DFT results

* L11 PtCu (R-3m): r2SCAN+rVV10 (remark: doubtful: it includes the strain energy of another functional's geometry) ΔEf -0.19 eV atom⁻¹
* trigonal TaWC (No. 156): BLYP+SOC ΔEf -0.33 eV atom⁻¹
* monoclinic GaAl2AsSb2 (No. 8): r2SCAN meta-GGA (remark: doubtful: it includes the strain energy of another functional's geometry) ΔEf -0.34 eV atom⁻¹
* hexagonal Pd2AgSn (No. 187): DFT (PBEsol) ΔEf -0.16 eV atom⁻¹
* rhombohedral SnN3 (No. 166): r2SCAN meta-GGA ΔEf 0.91 eV atom⁻¹
* FeB-type TiSi (Pnma): SevenNet-0 (machine-learned potential) ΔEf -0.81 eV atom⁻¹ [observed: formation enthalpy = -145 kJ/mol (direct reaction calorimetry)]
* Ru2Al3 (I4/mmm): DFT (PBE) ΔEf -0.68 eV atom⁻¹
* tetragonal TiSiO4 (No. 119): MACE-MPA-0 (machine-learned potential) ΔEf -3.04 eV atom⁻¹
* tetragonal CuTlSe2 (No. 122): PET-OMAD-S (machine-learned potential) ΔEf -0.21 eV atom⁻¹ [observed: formation enthalpy = -97.91 kJ/mol (298 K, EMF with Cu4RbCl3I2 solid electrolyte)]
* tetragonal TiAlN2 (No. 115): DFT (PBE) ΔEf -1.20 eV atom⁻¹
* rhombohedral MgGeO2 (No. 166): DFT (PBEsol) ΔEf -1.67 eV atom⁻¹
* tetragonal WCSi (No. 107): MACE-MPA-0 (machine-learned potential) ΔEf 0.37 eV atom⁻¹
* cubic BH3 (No. 221): DFT (PBEsol) ΔEf 0.38 eV atom⁻¹
* IrO2 (P42/mnm): SevenNet-0 (machine-learned potential) ΔEf -0.79 eV atom⁻¹ [observed: formation enthalpy = -243 kJ/mol (298 K, Barin thermochemical tables)]
* HfWC (P3m1): SevenNet-0 (machine-learned potential) ΔEf -0.45 eV atom⁻¹
* trigonal CdHgSe2 (No. 156): DFT (PBE) ΔEf -0.43 eV atom⁻¹
* Ti2CIn MAX phase: DFT (PBE) (remark: doubtful: it includes the strain energy of another functional's geometry) ΔEf -0.71 eV atom⁻¹
* tetragonal HfTiCN (No. 123): SevenNet-0 (machine-learned potential) ΔEf -1.43 eV atom⁻¹
* trigonal PtCuAl3 (No. 156): r2SCAN meta-GGA ΔEf -0.66 eV atom⁻¹
* rhombohedral W5Mo3 (No. 155): PET-OMat-S (machine-learned potential) ΔEf 0.10 eV atom⁻¹
* cubic MoCu2Al (No. 216): MACE-MPA-0 (machine-learned potential) ΔEf 0.17 eV atom⁻¹
* cubic Mg2FeBr6 (No. 225): SevenNet-0 (machine-learned potential) ΔEf -0.73 eV atom⁻¹
* tetragonal Ag2CuAl (No. 119): SevenNet-l3i5 (machine-learned potential) ΔEf -0.06 eV atom⁻¹
* tetragonal VNb2CN2 (No. 139): PET-MAD-S 1.6 (machine-learned potential) ΔEf -1.01 eV atom⁻¹
* tetragonal LaAgSb2 (No. 129): r2SCAN meta-GGA (remark: doubtful: it includes the strain energy of another functional's geometry) ΔEf -0.84 eV atom⁻¹
* ZrHfC2 (P4/mmm): DFT-LDA ΔEf -0.99 eV atom⁻¹
* rhombohedral GeTe: DFT (PBE) ΔEf -0.10 eV atom⁻¹ [observed: formation enthalpy = -49.5 kJ/mol (powder, 298 K)]
* hexagonal WAl5 (No. 182): DFT-LDA ΔEf -0.17 eV atom⁻¹
* CrB-type NbB: PET-OMat-S (machine-learned potential) ΔEf -0.76 eV atom⁻¹
* ZnSe (P63/mmc): DFT (PBEsol) ΔEf -0.39 eV atom⁻¹ [observed: ZnSe (F-43m): formation enthalpy = -164.54 kJ/mol (298 K)]
* hexagonal NaSrAs (No. 189): DFT (PBEsol) ΔEf -0.87 eV atom⁻¹
* tetragonal MoTaW2 (No. 123): DFT (PBE) (remark: doubtful: it includes the strain energy of another functional's geometry) ΔEf -0.06 eV atom⁻¹